DFT results

With revPBE, we obtain for a CsCl-type HfRu(110) slab (thickness t = 13.6 Å) (remark: doubtful: it includes the strain energy of another functional's geometry) an E$_{surf}$ of 2.13 J/m^2.
With PBE+D3(BJ), we obtain for PI$_{3}$ (R-3) a calculated largest E$_{g}$ near the Fermi energy of 1.970 eV and a calculated energy gap between occupied and unoccupied states of 1.970 eV.
With PBE+D3(BJ), we obtain for a nanosheet of Sb$_{2}$Te$_{3}$ (R-3m) (1-layer slab) a calculated E$_{gap}$ of 0.75 eV. When bulk Sb2Te3 (rhombohedral, R-3m) is measured, the band gap is 0.3 eV.
Calculations on TlBiSSe (C2/m) with PBE yield a conduction-band effective mass of 0.14 m_e.
Calculations on h-MgO with HSE06@PBE yield a calculated largest E$_{g}$ near the Fermi energy of 4.900 eV and a calculated energy gap between occupied and unoccupied states of 4.900 eV. Experiment gives MgO (rock-salt, Fm-3m) a band gap of 7.8 eV (approximate).
Calculations on In substituting for Hg in HgZn2S3 (P63mc) (1 in 6) with PBE yield a unit-cell parameter a of 3.959 Å, a cell parameter along the c axis of 19.80 Å, a mean dopant-site bond length (CN = 4) of 2.517 Å and a relative variation of the volume per atom of 0.879 %.
Calculations on the (11-20) surface of MgZnO2 (R3m) (6.5 Å film) with PBEsol yield a valence band maximum below the vacuum level of 5.62 eV.
With rSCAN, we obtain for a nanosheet of TaS$_{2}$ a density of states N(E) averaged over approximately E$_{F}$ ± 0.4 eV of 0.430 states/eV per atom.
With PBEsol, we obtain for Ni$_{2}$Cu$_{3}$ (R-3m) a density of states N(E) averaged over approximately E$_{F}$ ± 0.2 eV of 0.678 states/eV per atom.
With PBEsol, we obtain for a neutral vacancy on the zinc sublattice (site 1 of 2) in Zn$_{3}$SiGe$_{2}$N$_{6}$ (C2/m) (36-atom supercell, elemental reference states) an E$_{f}$ of 2.08 eV.
Calculations on a neutral vacancy on the antimony sublattice (site 1 of 2) in ordered AlAs$_{0.5}$Sb$_{0.5}$ (C222) (24-atom simulation cell) with PBE yield a calculated energy gap between occupied and unoccupied states of 0.000 eV.
Calculations on an ordered In$_{0.75}$Al$_{0.25}$N(11-20) slab (P3m1) (thickness t = 5.1 Å) with PBEsol yield a CBM depth below vacuum of 4.72 eV.
With PBE, we obtain for a LiFeAs(100) slab (P4/nmm) (thickness t = 5.7 Å) a work function Φ of 4.02 eV.
With PW91, we obtain for an ordered Cd$_{0.75}$Zn$_{0.25}$Se$_{0.5}$Te$_{0.5}$(010) slab (Cm) (thickness t = 11.1 Å) a calculated E$_{gap}$ of 1.28 eV.
With PBE+D3(BJ), we obtain for a (101) film of AgIn2 (about 9 Å thick, with Mg for the outermost In) a work function Φ of 3.66 eV.
Calculations on Co$_{2}$NiSi$_{6}$ (P-3m1) with r2SCAN yield a density of states N(E) averaged over approximately E$_{F}$ ± 0.2 eV of 0.213 states/eV per atom.
With r2SCAN, we obtain for a Mg$_{2}$Sn$_{2}$As$_{3}$(11-20) slab (R3m) (thickness t = 6.1 Å) a calculated E$_{gap}$ of 0.00 eV.
Calculations on zinc-blende AlP (F-43m) with PBEsol+D3 yield a calculated E$_{gap}$ of 1.53 eV. Experiment gives AlP (F-43m) a band gap of 2.45 eV (zincblende, 298 K, indirect).
Calculations on AlBNAs (R3m) with PBEsol yield a unit-cell parameter a of 3.249 Å, a cell parameter along the c axis of 16.26 Å, a ρ of 4.248 g/cm3, an average nearest-neighbour interatomic distance of 1.791 Å and a shortest nearest-neighbor distance of 1.582 Å.
Calculations on the (010) surface of Ti2CN (C2/m) (6.0 Å film) with PBEsol yield a work function Φ of 3.75 eV.
Calculations on S substituting for N (site 2 of 4) in alpha-Si3N4 (P31c) (1 in 16) with PBE (remark: doubtful) yield a calculated largest E$_{g}$ near the Fermi energy of 3.266 eV. In experiments on undoped Si3N4 (P31c), the optical gap is 5.6 eV (powder, diffuse reflectance edge).
With PBE+D3(BJ), we obtain for chlorine incorporated on the sulfur sublattice (site 2 of 3) in ordered GaSe$_{0.25}$S$_{0.75}$ (P3m1) (1 out of 12) a unit-cell parameter a of 3.661 Å, a cell parameter along the c axis of 15.57 Å, a mean dopant-site bond length (CN = 3) of 2.573 Å and a relative variation of the volume per atom of 0.527 %.
Calculations on Y$_{2}$AlSi$_{2}$ (Immm) with PBE yield a density of states N(E) averaged over approximately E$_{F}$ ± 0.2 eV of 0.475 states/eV per atom.
With SCAN, we obtain for CsScCl3 (Pm-3m) a ΔH$_{f}$ of -2.27 eV atom⁻¹.